First-principles data

Calculations on Sc5AsTe5 (C2/m, monoclinic) with r²SCAN+rVV10 yield a volume of 26.0 Å³ per atom. Calculations on LuAgMgTe3 (P3m1, trigonal) with r2SCAN yield a volume of 32.2 Å³ per atom. With r²SCAN+D4, we obtain for AlBSe3 (Cc, monoclinic) a volume of 20.9 Å³ per atom. Calculations on HfSnS3 (P21/c) with r²SCAN+rVV10 yield a volume of 22.8 Å³ per atom. When HfSnS3 (Pnma) is measured, the volume is 23.42 Å³/atom (diffraction). Calculations on Cu2Bi4Te (C2/m, monoclinic) with r²SCAN+rVV10 yield a volume of 28.6 Å³ per atom. With r2SCAN, we obtain for Ti3MoC4 (Cmmm, orthorhombic) a volume of 10.1 Å³ per atom. Calculations on Be2SiO4 (I-42d) with HSEsol yield a volume of 8.0 Å³ per atom. Experimentally, Be2SiO4 (R-3) has a volume of 8.85 Å³/atom (diffraction). Calculations on TiMo4N3 (Cmcm, orthorhombic) with r2SCAN yield a volume of 11.4 Å³ per atom. With r2SCAN, we obtain for BaCu3Au2 (P6/mmm, hexagonal) a volume of 19.1 Å³ per atom. Calculations on CuPN2 (I-4m2, tetragonal) with r2SCAN yield a volume of 10.6 Å³ per atom. With vdW-DF-cx, we obtain for YSiF (Cmcm) a volume of 16.3 Å³ per atom. With r2SCAN, we obtain for Hg2ZnTe2Se (Imm2, orthorhombic) a volume of 30.8 Å³ per atom.